Within r2SCAN+U, Ge₂VO₆ [P2₁/c, No. 14] is found to have a calculated smallest direct band-gap energy Eg,dir of 1.05 eV.
Within HSE06, HoWO₄Cl [C2/m, No. 12] (remark: 4f levels left out) is found to have a calculated smallest direct band-gap energy Eg,dir of 4.85 eV, a calculated electronic band gap Eg with SOC included of 4.42 eV and a calculated lowest direct energy gap with spin–orbit effects of 4.79 eV.
Within HSE06, NaLi₂LaCl₆ [R3, No. 146] is found to have a calculated smallest direct band-gap energy Eg,dir of 6.59 eV, a calculated electronic band gap Eg with SOC included of 6.47 eV and a calculated lowest direct energy gap with spin–orbit effects of 6.57 eV.
Within HSE06, K2CaNb2O7 [I4/mmm] is found to have a calculated smallest direct band-gap energy Eg,dir of 3.47 eV and a calculated electronic band gap Eg with SOC included of 2.89 eV.
LaFe₂SnO₆ [P1, No. 1] was studied in HSE06, where its calculated smallest direct band-gap energy Eg,dir equals 2.56 eV and its calculated electronic band gap Eg with SOC included equals 1.74 eV.
CsPOS₂ [Immm, No. 71] was studied in r2SCAN+rVV10, where its calculated smallest direct band-gap energy Eg,dir equals 3.37 eV.
LaPr2SmO4Se3 [Amm2] was studied in HSE06 (remark: 4f levels left out), where its calculated smallest direct band-gap energy Eg,dir equals 2.29 eV.
Within HSE06, C₂H₁₂N₆O₆S₂Zn [Fdd2, No. 43] is found to have a calculated smallest direct band-gap energy Eg,dir of 6.32 eV and a calculated electronic band gap Eg with SOC included of 6.32 eV.
Ba₂PuTaO₆ [C2/m, No. 12] was studied in HSE06, where its calculated smallest direct band-gap energy Eg,dir equals 2.59 eV.
PaSe2BrCl [P-1] was studied in r2SCAN+rVV10, where its calculated smallest direct band-gap energy Eg,dir equals 0.28 eV.
Within HSE06, Tl₂ReI₄Cl₂ [C2/m, No. 12] is found to have a calculated smallest direct band-gap energy Eg,dir of 2.07 eV.
Within HSE06, RbKTlCl₃ [P2₁/m, No. 11] is found to have a calculated smallest direct band-gap energy Eg,dir of 4.17 eV, a calculated electronic band gap Eg with SOC included of 3.89 eV and a calculated lowest direct energy gap with spin–orbit effects of 4.01 eV.
MnCr2HfS6 [R3] was studied in HSE06, where its calculated smallest direct band-gap energy Eg,dir equals 1.83 eV and its calculated electronic band gap Eg with SOC included equals 1.36 eV.
Na₂TiS₃ [C2/m, No. 12] was studied in r2SCAN, where its calculated smallest direct band-gap energy Eg,dir equals 1.52 eV.
Sr(SH)₂·2H₂O [C2/m, No. 12] was studied in r2SCAN+rVV10, where its calculated smallest direct band-gap energy Eg,dir equals 4.35 eV.
Within r2SCAN+rVV10, Tl₂BaPaCl₈ [Pmmm, No. 47] is found to have a calculated smallest direct band-gap energy Eg,dir of 0.93 eV and a calculated electronic band gap Eg with SOC included of 0.79 eV.
Within HSE06, Na₄TlBr₅ [Immm, No. 71] is found to have a calculated smallest direct band-gap energy Eg,dir of 3.82 eV, a calculated electronic band gap Eg with SOC included of 3.44 eV and a calculated lowest direct energy gap with spin–orbit effects of 3.52 eV.
Y₆IrCl₁₀ [P-1, No. 2] was studied in HSE06, where its calculated smallest direct band-gap energy Eg,dir equals 0.51 eV.
monoclinic AlNbO₄ was studied in GW (G0W0 from r2SCAN), where its calculated smallest direct band-gap energy Eg,dir equals 5.67 eV, its quasiparticle weight at the valence band maximum equals 0.76, its Z factor at the conduction band edge equals 0.80, its calculated electronic band gap Eg with SOC included equals 5.44 eV and its calculated lowest direct energy gap with spin–orbit effects equals 5.67 eV.
Within HSE06, Sm₂Co(SO₄)₂(TeO₃)₂ [P-1, No. 2] (remark: 4f levels left out) is found to have a calculated smallest direct band-gap energy Eg,dir of 4.76 eV and a calculated electronic band gap Eg with SOC included of 4.68 eV.
C₂₁H₃₀AgF₆Sb [R3, No. 146] was studied in HSE06, where its calculated smallest direct band-gap energy Eg,dir equals 4.65 eV, its calculated electronic band gap Eg with SOC included equals 4.63 eV and its calculated lowest direct energy gap with spin–orbit effects equals 4.65 eV.
CsP₇ [Pbcm, No. 57] was studied in HSE06, where its calculated smallest direct band-gap energy Eg,dir equals 1.90 eV and its calculated electronic band gap Eg with SOC included equals 1.90 eV.
6H-CdI2 [P3m1] was studied in HSE06, where its calculated smallest direct band-gap energy Eg,dir equals 3.41 eV, its calculated electronic band gap Eg with SOC included equals 2.87 eV and its calculated lowest direct energy gap with spin–orbit effects equals 3.16 eV. In the lab, CdI2 (P63mc) shows a smallest direct gap of 3.8 eV (at an unstated temperature, by optical reflectivity, on a single crystal). In the lab, CdI2 (phase not stated) shows a band gap of 3.5 eV.
Ba3SrCa2S6 [C2/m] was studied in HSE06, where its calculated smallest direct band-gap energy Eg,dir equals 3.49 eV and its calculated electronic band gap Eg with SOC included equals 3.06 eV.